Simulation summary

Formula; Space group; System; observed; Functional; Remark; V/N [Å³/atom]
B11 ZrAg; -; -; volume = 19.85 Å³/atom (diffraction); GGA-PBEsol; -; 19.4
Co3 Cu3 V2; C2/m, #12; -1.5% uniaxial strain along [001]; -; GGA-PBE; -; 11.5
Ge4 Si3 Ti1; P-43m, #215; -; -; GFN1-xTB (tight binding); -; 23.9
rocksalt SnTe; -; -; volume = 31.45 Å³/atom (diffraction); MACE-MPA-0 (machine-learned potential); -; 32.7
Cr1 Nb2 Se4; C2/m, #12; +2% uniaxial strain along [100]; unstrained Cr1 Nb2 Se4 (C2/m): volume = 19.17 Å³/atom (diffraction); BLYP; doubtful; 20.9
FeSi-type RuSi; -; +1.5% biaxial strain in the (110) plane; -; GGA-PBE; -; 13.5
Hf2 Mo1 N4 V1; P4mm, #99; -; -; GGA-PBE; not the ground state; 10.8
hcp Sc; P63/mmc, #194; +1.5% biaxial strain in the (10-10) plane; unstrained Sc (P63/mmc): volume = 25.00 Å³/atom (diffraction); GGA-PBEsol; -; 24.1